Task: estimate the MACE-MPA-0 (machine-learned potential) result for Sr$_{2}$CdOsO$_{6}$ (Fm-3m).
Answer: arithmetic mean of the Voigt and Reuss shear moduli 29.76 GPa, E$_{VRH}$ 82.39 GPa, elastic stiffness c11 202.1 GPa, elastic stiffness c12 76.99 GPa and elastic stiffness c44 17.18 GPa

Task: estimate the PET-OMAD-S (machine-learned potential) result for cubic strontium titanate (Pm-3m) (biaxial ε$_{∥}$ = +0.75%, (111) plane).
Answer: average volume per atom 11.9 Å3/atom
Experimentally, unstrained SrTiO3 (Pm-3m) has a volume of 11.85 Å³/atom (diffraction).

Task: estimate the PBE result for cubic perovskite yttrium orthoaluminate.
Answer: lowest optical-branch frequency at the BZ center (negative for an imaginary mode) -93.38 1/cm

Q: What does MACE-MPA-0 (machine-learned potential) give for MnNiGa$_{2}$ (Fm-3m)?
A: The formation enthalpy is -0.19 eV per atom.

Task: estimate the r2SCAN result for InBr$_{3}$ (indium(III) bromide) (R-3c).
Answer: effective mass of electrons 0.33 m_e

Q: What does PET-MAD-S 1.6 (machine-learned potential) give for Mg$_{4}$GeSiO$_{8}$ (P3m1) (+0.8% uniaxial deformation along [0001])?
A: The energy relative to the unstrained structure is 0.649 meV/atom and the stress along the uniaxial loading direction (positive for tension) is 2.451 GPa.

Q: What does PBE0@PBE give for BiTaO$_{4}$ (bismuth tantalate) (Cmmm)?
A: The calculated smallest direct gap is 3.756 eV.
Experiment gives BiTaO4 (P-1) a band gap of 3.06 eV (powder, UV-vis diffuse reflectance).

Task: estimate the PBE result for SrSnO$_{3}$ (strontium stannate) (Imma).
Answer: relative energy E$_{rel}$ (reference: I4/mcm structure) -6.65 meV/atom

Task: estimate the MACE-MPA-0+D3(BJ) (machine-learned potential) result for ordered In$_{0.875}$Al$_{0.125}$N (Cm) (remark: without LO-TO splitting).
Answer: top zone-centre optical mode 614 1/cm

Q: What does PBEsol give for Zr$_{5}$Al$_{2}$C$_{3}$ (R-3m) (biaxial ε$_{∥}$ = -1.6%, (11-20) plane)?
A: The average volume per atom is 15.8 Å3/atom.

Q: What does PET-OMAD-S (machine-learned potential) give for Cd3PSb (Cmme)?
A: The average volume per atom is 25.7 Å3/atom.

Task: estimate the rev-vdW-DF2 result for ordered W$_{0.75}$Mo$_{0.25}$O$_{2}$ (Imm2).
Answer: calculated band gap 0.71 eV

Q: What does PBEsol give for MnCoPdPt (Pmm2) (lattice fixed to that of MnCoPdNi)?
A: The density of electronic states g(E) within roughly 0.2 eV on either side of the Fermi level is 1.075 states/eV per atom, the average electron speed at the Fermi level is 2.521 10⁵ m/s, the spin polarisation of the electronic states near the Fermi level is -15.20 % and the maximum site-projected spin moment is 3.320 μ_B.

Q: What does SevenNet-0 (machine-learned potential) give for RuFe$_{2}$Ni (P4/mmm)?
A: The elastic stiffness c11 is 185.2 GPa, the elastic stiffness c12 is 213.2 GPa, the elastic stiffness c13 is 164.3 GPa, the elastic stiffness c33 is 202.0 GPa and the elastic stiffness c44 is 58.07 GPa.

Task: estimate the MACE-MPA-0 (machine-learned potential) result for TiSiN$_{2}$O (P2$_{1}$).
Answer: formation enthalpy -1.73 eV per atom

Task: estimate the r2SCAN result for Cs$_{2}$CuAlBr$_{6}$ (Fm-3m) (remark: without LO-TO splitting).
Answer: top zone-centre optical mode 244 1/cm

Q: What does PBE give for a two-dimensional structure of BiSb$_{3}$Se$_{4}$Te$_{2}$ (biaxially strained in plane by +1.6%)?
A: The electron affinity is 4.95 eV.

Task: estimate the WC result for wurtzite germanium carbide (P6$_{3}$mc) (at p = 3 GPa).
Answer: average volume per atom 11.9 Å3/atom

Q: What does PBE give for ordered Hf$_{0.5}$Ti$_{0.5}$O$_{2}$ (I-4m2) (biaxial ε$_{∥}$ = +1.5%, (110) plane) (remark: doubtful)?
A: The effective mass of electrons is 0.87 m_e.

Task: estimate the rSCAN result for a two-dimensional structure of SnS$_{2}$ (tin disulfide) (biaxially strained in plane by +3%).
Answer: valence band maximum below the vacuum level 7.36 eV

Q: What does PBE give for ZrAgZnC$_{2}$ (I-4m2) (-2.4% biaxial (001) strain at constant perpendicular cell length) (remark: without LO-TO splitting)?
A: The top zone-centre optical mode is 643 1/cm.

Task: estimate the LDA result for B$_{2}$NP (P3m1) (+0.5% uniaxial deformation along [1-100]).
Answer: calculated smallest direct gap 0.977 eV

Q: What does HSE06@PBE give for ordered W$_{0.75}$Mo$_{0.25}$Se$_{2}$ (Pmm2) (biaxial ε$_{∥}$ = +3%, (010) plane)?
A: The calculated smallest direct gap is 1.591 eV.

Q: What does LDA give for Ba$_{2}$HfTiO$_{6}$ (P4/mmm) (remark: doubtful: the cells may differ in a second way, such as a distortion that only some of them made, so their differences needn't come from the stated change)?
A: The ΔE vs. Pmm2 order is 0.718 meV/atom.

Q: What does PBEsol give for Sn$_{2}$ZrTiO$_{6}$ (P4/mmm)?
A: The average volume per atom is 12.9 Å3/atom.

Q: What does PBE+D3(BJ) give for 1T-titanium ditelluride (P-3m1) (biaxial ε$_{∥}$ = +3%, (0001) plane) (remark: without LO-TO splitting)?
A: The top zone-centre optical mode is 268 1/cm.

Task: estimate the GFN1-xTB (tight binding) result for ordered In$_{0.5}$Ga$_{0.5}$N (P3m1).
Answer: average volume per atom 15.0 Å3/atom

Q: What does HSE06@PBE give for Si$_{2}$GeN$_{4}$ (P2$_{1}$/m) (+2% uniaxial deformation along [100])?
A: The calculated smallest direct gap is 5.480 eV.

Q: What does PBEsol give for a two-dimensional structure of CdI$_{2}$ (cadmium iodide)?
A: The valence band maximum below the vacuum level is 6.29 eV.

Task: estimate the LDA result for Ti$_{3}$Cu$_{2}$Ag (Pmmn).
Answer: average volume per atom 14.2 Å3/atom

Q: What does PBE give for NaPdSi$_{2}$ (Cmcm)?
A: The formation enthalpy is -0.22 eV per atom.

Q: What does PBEsol give for brizziite (sodium antimonate) (biaxial ε$_{∥}$ = -1%, (0001) plane)?
A: The energy relative to the unstrained structure is 2.574 meV/atom and the mean in-plane stress (negative in compression) is -2.903 GPa.